Simulation summary

| Compound | Symmetry | Case | experiment | Functional | Result |
|---|---|---|---|---|---|
| Fe2Co | R32 | -1.5% biaxial strain in the (0001) plane | - | PBEsol | unit cell dimension a 4.135 Å; unit-cell parameter c 11.65 Å; mass per unit volume 9.852 g cm⁻³; mean NN distance 2.381 Å; distance from iron to the closest atom in its first coordination shell 2.381 Å; d_max from Fe to its first coordination shell 2.390 Å |
| Ba3RuMnO7 | I4mm | - | - | PBE+U | unit cell dimension a 4.064 Å; unit-cell parameter c 21.32 Å |
| Bi₂MnFeO₆ | P4/mmm, No. 123 | - | - | PBE | unit cell dimension a 3.860 Å; unit-cell parameter c 7.815 Å; mass per unit volume 8.910 g cm⁻³; mean NN distance 2.090 Å; distance from manganese to the closest atom in its first coordination shell 1.930 Å; d_max from Mn to its first coordination shell 1.931 Å |
| LaYRu₆Sn₄ | P6/mmm, No. 191 | - | - | PBEsol | unit cell dimension a 5.686 Å; unit-cell parameter c 8.274 Å; mass per unit volume 9.383 g cm⁻³; mean NN distance 2.745 Å |
| delta′-niobium nitride | P6₃/mmc, No. 194 | +1% [0001] uniaxial strain | unstrained NbN (B1 (NaCl), Fm-3m): density = 8.43 g/cm³; unstrained NbN (δ', anti-NiAs type, P63/mmc): a = 2.968, c = 5.549 Å (298 K) | PBE | unit cell dimension a 2.976 Å; unit-cell parameter c 5.620 Å; mass per unit volume 8.237 g cm⁻³; mean NN distance 2.220 Å; distance from nitrogen to the closest atom in its first coordination shell 2.220 Å; d_max from N to its first coordination shell 2.220 Å |
| Ag₅CuSn₂ | Pm, No. 6 | - | - | LDA | unit cell dimension a 4.983 Å; cell length b 4.627 Å; unit-cell parameter c 5.868 Å; mass per unit volume 10.31 g cm⁻³; mean NN distance 2.815 Å; cell angle beta (conventional cell) 90.35 degrees |
| BaCrSb₂ | I4/mmm, No. 139 | under 4.5 GPa pressure | - | PBEsol | unit cell dimension a 4.209 Å; unit-cell parameter c 23.89 Å; mass per unit volume 6.795 g cm⁻³; mean NN distance 2.916 Å; distance from barium to the closest atom in its first coordination shell 3.378 Å; d_max from Ba to its first coordination shell 4.209 Å |
| In₃Al₄P₃As₄ | R3m, No. 160 | - | - | PBEsol | unit cell dimension a 4.074 Å; unit-cell parameter c 70.03 Å; mass per unit volume 4.182 g cm⁻³; mean NN distance 2.479 Å; distance from aluminum to the closest atom in its first coordination shell 2.444 Å; d_max from Al to its first coordination shell 2.482 Å |
| Sr₂CoMoO₆ | Fm3̄m, No. 225 | under 4.5 GPa pressure | - | PBE | unit cell dimension a 7.860 Å; mass per unit volume 5.828 g cm⁻³; mean NN distance 2.102 Å; average distance from the Co site to its 6 nearest neighbors 2.008 Å |
| EuNd2Ta2O9 | Cmc21 | - | - | PBE+U | unit cell dimension a 25.43 Å; cell length b 5.597 Å; unit-cell parameter c 5.657 Å |
| RuCoNi₂Si₈ | Cmmm, No. 65 | (001) in-plane biaxial strain of +0.75% | - | PBE | unit cell dimension a 7.830 Å; cell length b 11.05 Å; unit-cell parameter c 3.812 Å; mass per unit volume 5.055 g cm⁻³; mean NN distance 2.349 Å; distance from silicon to the closest atom in its first coordination shell 2.336 Å |
| Ti₄Cr₂Ag₃O₁₃ | C2/m, No. 12 | - | - | PBE+U | unit cell dimension a 14.90 Å; cell length b 3.735 Å; unit-cell parameter c 9.680 Å; cell angle beta (conventional cell) 103.5 degrees |
| HfNb2N3 | P2/m | - | - | r²SCAN | unit cell dimension a 5.482 Å; cell length b 3.138 Å; unit-cell parameter c 7.677 Å; mass per unit volume 10.22 g cm⁻³; mean NN distance 2.199 Å; cell angle beta (conventional cell) 90.12 degrees |
| ZrWTe₈ | P422, No. 89 | (110) in-plane biaxial strain of +1% | - | PBEsol | unit cell dimension a 6.496 Å; unit-cell parameter c 6.950 Å; mass per unit volume 7.338 g cm⁻³; mean NN distance 2.844 Å; distance from zirconium to the closest atom in its first coordination shell 2.951 Å; d_max from Zr to its first coordination shell 2.954 Å |
| Mn₅Ag₃Al₅ | R3m, No. 160 | - | - | PBE | unit cell dimension a 13.35 Å; unit-cell parameter c 7.667 Å |
| MoNbSe₄ | P6̄m2, No. 187 | (0001) in-plane biaxial strain of -0.8% | - | PBE+D3(BJ) | unit cell dimension a 3.323 Å; unit-cell parameter c 12.63 Å; mass per unit volume 6.939 g cm⁻³; mean NN distance 2.556 Å; distance from selenium to the closest atom in its first coordination shell 2.535 Å; d_max from Se to its first coordination shell 2.576 Å |
| Zn₃As₂ (zinc arsenide) | Pn3̄m, No. 224 | under 6 GPa pressure | Zn3As2 (Pn-3m) at ambient pressure: a = 5.81 Å (diffraction); Zn3As2 (phase not stated) at ambient pressure: density = 5.528 g/cm³ (298 K) | PBEsol | unit cell dimension a 5.693 Å; mass per unit volume 6.226 g cm⁻³; mean NN distance 2.465 Å; distance from arsenic to the closest atom in its first coordination shell 2.465 Å; d_max from As to its first coordination shell 2.465 Å; ΔV/V -7.152 % |
| RuMoN₂ | R3̄m, No. 166 | under 4 GPa pressure | - | r²SCAN | unit cell dimension a 3.174 Å; unit-cell parameter c 13.44 Å; mass per unit volume 9.562 g cm⁻³; mean NN distance 2.140 Å; distance from ruthenium to the closest atom in its first coordination shell 2.132 Å; d_max from Ru to its first coordination shell 2.132 Å |
| Ba₂PbSnO₆ | P4/mmm, No. 123 | - | - | PBEsol | unit cell dimension a 5.959 Å; unit-cell parameter c 4.213 Å; mass per unit volume 7.732 g cm⁻³; mean NN distance 2.255 Å; distance from tin to the closest atom in its first coordination shell 2.055 Å; d_max from Sn to its first coordination shell 2.107 Å |
| B₆N₅As | Cm, No. 8 | under 12 GPa pressure | - | r²SCAN | unit cell dimension a 9.974 Å; cell length b 2.655 Å; unit-cell parameter c 6.439 Å; mass per unit volume 4.257 g cm⁻³; mean NN distance 1.590 Å; distance from arsenic to the closest atom in its first coordination shell 1.841 Å |
| Sr₃HfZr₂O₉ | P4/mmm, No. 123 | - | - | r²SCAN | unit cell dimension a 4.135 Å; unit-cell parameter c 12.41 Å; mass per unit volume 6.009 g cm⁻³; mean NN distance 2.233 Å |
| ZnS₂ (zinc disulfide) | Pa3̄, No. 205 | - | a = 5.954 Å | PBE | unit cell dimension a 5.997 Å; mass per unit volume 3.988 g cm⁻³; mean NN distance 2.234 Å |
| ScB₂P₃ | Cmcm, No. 63 | - | - | PBEsol | unit cell dimension a 3.300 Å; cell length b 20.78 Å; unit-cell parameter c 4.816 Å; mass per unit volume 3.208 g cm⁻³; mean NN distance 1.956 Å |
| L10 PtZn | - | - | a = 2.864, c = 3.51 Å (diffraction) | PBE | unit cell dimension a 2.877 Å; unit-cell parameter c 3.534 Å; mass per unit volume 14.79 g cm⁻³; mean NN distance 2.694 Å; distance from platinum to the closest atom in its first coordination shell 2.694 Å; d_max from Pt to its first coordination shell 2.877 Å |
| LaZn2 | P6/mmm | at 2 GPa | - | PBEsol | unit cell dimension a 4.580 Å; unit-cell parameter c 3.431 Å; mass per unit volume 7.186 g cm⁻³; mean NN distance 2.813 Å; distance from zinc to the closest atom in its first coordination shell 2.644 Å; d_max from Zn to its first coordination shell 2.644 Å |
| Ga₃V₃N₈ | P6̄, No. 174 | - | - | PBEsol | unit cell dimension a 8.136 Å; unit-cell parameter c 3.136 Å; mass per unit volume 4.379 g cm⁻³; mean NN distance 1.789 Å; distance from nitrogen to the closest atom in its first coordination shell 1.731 Å; d_max from N to its first coordination shell 1.988 Å |
| SrCoNO₂ | P4/mmm, No. 123 | - | - | PBEsol | unit cell dimension a 3.995 Å; unit-cell parameter c 3.433 Å; mass per unit volume 5.834 g cm⁻³; mean NN distance 2.013 Å; distance from cobalt to the closest atom in its first coordination shell 1.717 Å; d_max from Co to its first coordination shell 1.717 Å |
| GaAl2N3 | Cm | +2% uniaxial strain along [100] | - | PBE | unit cell dimension a 11.81 Å; cell length b 3.146 Å; unit-cell parameter c 7.440 Å; mass per unit volume 4.123 g cm⁻³; mean NN distance 1.917 Å; distance from aluminum to the closest atom in its first coordination shell 1.902 Å |
| Cd₂HgZnS₄ | P3m1, No. 156 | -3% [112̄0] uniaxial strain | - | PBEsol | unit cell dimension a 4.053 Å; unit-cell parameter c 13.41 Å; mass per unit volume 5.514 g cm⁻³; mean NN distance 2.443 Å; distance from cadmium to the closest atom in its first coordination shell 2.499 Å; d_max from Cd to its first coordination shell 2.519 Å |
| KI (potassium iodide) | Pm3̄m, No. 221 | - | KI (cubic, Fm-3m): density = 3.13 g/cm³ (specific gravity) | PBEsol | unit cell dimension a 4.228 Å; mass per unit volume 3.648 g cm⁻³; mean NN distance 3.661 Å |
| Nb (niobium) | - | - | a = 3.3 Å (body-centred cubic, 300 K, X-ray diffraction), density = 8.57 g/cm³ (cubic, 298 K) | PBE | unit cell dimension a 3.306 Å; mass per unit volume 8.542 g cm⁻³; mean NN distance 2.863 Å; distance from niobium to the closest atom in its first coordination shell 2.863 Å; d_max from Nb to its first coordination shell 2.863 Å |
| Ba₂ZrSnO₆ | Fm3̄m, No. 225 | -1.5% [111] uniaxial strain | - | PBE | unit cell dimension a 8.386 Å; mass per unit volume 6.541 g cm⁻³; mean NN distance 2.263 Å; distance from barium to the closest atom in its first coordination shell 2.943 Å; d_max from Ba to its first coordination shell 2.983 Å; mean strain normal to the load axis 0.380 % |